First-principles data

PBE gives NiYbH [No. 63] a cell volume per atom of 14.2 Å^3/atom.
PBE gives Au2ThNaGe2 [No. 164] a cell volume per atom of 22.3 Å^3/atom.
r2SCAN+rVV10 predicts that ZrSc2S4 [No. 65] has a cell volume per atom of 19.6 Å^3/atom.
r2SCAN+U predicts that ReNiSr2O6 [No. 87] has a cell volume per atom of 12.2 Å^3/atom. Experiment gives ReNiSr2O6 (I4/m) a volume of 12.17 Å³/atom (diffraction).
r2SCAN+rVV10 gives TaCCl [No. 59] a cell volume per atom of 18.3 Å^3/atom.
PBE gives HgSe (mercury(II) selenide) [No. 129] a cell volume per atom of 28.7 Å^3/atom. When HgSe (F-43m) is measured, the volume is 27.98 Å³/atom (diffraction).
r2SCAN+rVV10 gives NiCo(CN2)2 [P-6m2] a cell volume per atom of 9.8 Å^3/atom.
r2SCAN+D4 gives SiH3F [Pnma] a cell volume per atom of 12.9 Å^3/atom.